{"formula": "Pd2Ag3Cu2Ga", "sg": "Pmmm", "xc": "PET-OMat-S (machine-learned potential)", "bulk modulus K [GPa]": 119}
{"formula": "Ni", "sg": "Fm-3m", "xc": "DFT-PBE", "bulk modulus K [GPa]": 196, "measured": "bulk modulus = 187.6 GPa (0 K)"}
{"formula": "orthorhombic CrNbN2", "sg": "No. 74", "xc": "DFT-PBEsol", "bulk modulus K [GPa]": 298}
{"formula": "cubic MgGa3", "sg": "No. 221", "case": "on the lattice of LuGa3", "xc": "MACE-MPA-0 (machine-learned potential)", "bulk modulus K [GPa]": 47}
{"formula": "monoclinic Zr6CN5", "sg": "No. 12", "xc": "PET-OMAD-S (machine-learned potential)", "bulk modulus K [GPa]": 234}
{"formula": "monoclinic Al4PN3", "sg": "No. 8", "xc": "optB88-vdW", "bulk modulus K [GPa]": 141}
{"formula": "Ga4As3Sb", "sg": "Amm2", "xc": "GFN1-xTB (tight binding)", "bulk modulus K [GPa]": 56}
{"formula": "Rh", "xc": "DFT-PBEsol", "bulk modulus K [GPa]": 297, "measured": "bulk modulus = 276 GPa (fcc, 298 K, annealed)"}